Computed values

Compound	Space group	Case	Theory	Remark	Result	observed
2H-S₂Sn	P-3m1, No. 164	-2.4% biaxial strain in the (0001) plane, other dimensions held	GW (G0W0 from PBE)	-	calculated band gap 2.2 eV	unstrained S2Sn (P-3m1): band gap 2.14 eV (300 K, optical absorption)
As₄Ge₂MgSn	Cm, No. 8	-	r²SCAN	-	volume 25 Å³ per atom	-
Ni2NCl	P3m1	-	PBEsol	-	density of states within about 0.2 eV of the Fermi level 0.779 states/eV per atom; mean Fermi velocity 2.480 10⁵ m/s	-
wurtzite GaP	-	-	RPBE+D3	-	energy relative to the zinc blende structure 8.65 meV/atom	-
C₃GePb₄	Amm2, No. 38	-2% biaxial strain in the (010) plane	PET-MAD-S 1.6 (machine-learned potential)	-	energy relative to the unstrained cell 6.825 meV/atom; mean in-plane stress, positive in tension -2.543 GPa	-
Ru₂TaV	P4/mmm, No. 123	-0.75% biaxial strain in the (001) plane	revTPSS	-	calculated band gap 0.0 eV	-
Cd₃SeTe₂	P3m1, No. 156	-	vdW-DF-cx	doubtful: it includes the strain energy of another functional's geometry	formation energy -0.4 eV per atom	-
Cu₄GaIn₃O₈	P2/m, No. 10	-	HSE06	-	calculated band gap 1.8 eV	-
CoCu₂Se₄Sn	Fmm2, No. 42	at 4.5 GPa	LDA	-	magnetic moment 0.0 μB per atom	-
RuNbN	P3m1	-	MACE-MPA-0 (machine-learned potential)	doubtful: it relaxed to a cell whose proportions differ from the given one's by over 8%	bulk modulus 212 GPa	-
GaInN₂	P-4m2, No. 115	-3% biaxial strain in the (001) plane, other dimensions held	PBEsol	-	calculated band gap 0.5 eV	In0.5Ga0.5N (alloy, wurtzite, P63mc): band gap 1.75 eV (film, 295 K, optical absorption)
fcc Sn	-	-	PW91	-	density of states within about 0.2 eV of the Fermi level 0.546 states/eV per atom; mean Fermi velocity 14.38 10⁵ m/s; shear modulus (Hill average) 5.47 GPa; Young's modulus (Hill average) 15.80 GPa; elastic constant C11 47.71 GPa; elastic constant C12 46.15 GPa	Sn (I41/amd): shear modulus 18 GPa (cast), Young's modulus 44.3 GPa (298 K)
GePt₈Si₃	Pm, No. 6	-	PET-OMat-S (machine-learned potential)	-	volume 15 Å³ per atom	-
In₂SeTe	R3m, No. 160	-	PBE+D3(BJ)	-	bulk modulus 25 GPa	-
TiZn₃	Pm-3m, No. 221	on the lattice of VZn3	PBEsol	-	elastic constant C44 108.6 GPa; Poisson's ratio (Hill average) 0.324; longitudinal speed of sound in a polycrystal 5.660 km/s; transverse speed of sound in a polycrystal 2.891 km/s; elastic Debye temperature 406.5 K	-
Co₃PtSi₄	P4mm, No. 99	-	PET-OMat-S (machine-learned potential)	-	lowest optical phonon at the zone centre (negative if imaginary) 87.49 cm⁻¹	-